Calculated properties

C14H16Cu2N8S4 [P-1] | rVV10 | volume 10.9 Å³ per atom [experimental value: volume 11.05 Å³/atom (100 K, diffraction)]
LiAgScAlSe4 [Ama2] | PET-MAD-S 1.6 (machine-learned potential) | transverse speed of sound in a polycrystal 1.683 km/s | elastic Debye temperature 191.4 K
MgZr3Pt2 [P4/mmm] | HSE12s | density of states within about 0.2 eV of the Fermi level 0.665 states/eV per atom
MgHg2ZnTe4 [Pmm2], uniaxial strain ∥ [001]: -1% | hybrid DFT (HSE06) | longest distance from Te to its first shell of neighbours 2.839 Å | mean transverse strain 0.386 %
SrLa2Cu3Ag3 [P-62m] | DFT (PBEsol) | density of states within about 0.2 eV of the Fermi level 0.645 states/eV per atom
beta1-Ni3Si | SCAN | volume 10.3 Å³ per atom
VPtSe2Te2, sheet, on the lattice of TaPtSe2Te2 | DFT (r2SCAN) | net magnetic moment 0.19 μB per atom
Ti5Mo4 [P-3m1], +2.4% biaxial strain in the (10-10) plane, other dimensions held | DFT (PBEsol) | density of states within about 0.2 eV of the Fermi level 1.254 states/eV per atom | energy relative to the unstrained cell 19.59 meV/atom | mean in-plane stress, positive in tension 7.971 GPa
IrCo2 [P-3m1], +2.4% biaxial strain parallel to (0001) | DFT (PBEsol) | net magnetic moment 0.00 μB per atom
NaBaHgBi [F-43m] | hybrid DFT (HSE06) | volume 33.9 Å³ per atom
Cd8GaSi [P1], with the lattice vectors of In8GaSi | hybrid DFT (HSE06) | calculated band gap 0.00 eV
ZnS [Cmcm] | mBJ | hole mass (harmonic mean over directions) 0.506 m_e [experimental value: ZnS (phase not stated): hole mass 0.59 m_e]